{"compound": "chalcopyrite CuGaTe₂", "system": "uniaxial [100] strain of -1.5%", "method": "TASK", "m_h* (harmonic average over directions) [m_0]": 0.214, "experiment": "CuGaTe2 (I-42d): hole mass 0.65 m_e (powder, doped, 300 K, density-of-states mass from measured Seebeck and Hall data)"}
{"compound": "Sr₂SnBi₂", "space_group": "Immm", "method": "HSE", "calculated VBM–CBM gap [eV]": 0.00}
{"compound": "PdF3", "space_group": "R-3c", "system": "+1.2% biaxial strain in the (10-10) plane", "method": "GGA-PBEsol", "cell volume per atom [Å^3/atom]": 13.3, "experiment": "unstrained PdF3 (R-3c): volume 12.78 Å³/atom (diffraction)"}
{"compound": "NiCo₂HfO₆", "space_group": "R3", "system": "biaxial ε_∥ = +0.8%, (0001) plane", "method": "HSE", "average electron effective mass [m_0]": 1.37}